compound & space group & lab value & method & remark & volume [Å³/atom] \\
\hline
SnSiO4 & I-4m2 & - & rigid-ion Morse (force field) & - & 11.1 \\
spinel Cr2FeS4 & No. 227 & volume = 17.83 Å³/atom (diffraction) & GGA-PBE & not the ground state & 17.8 \\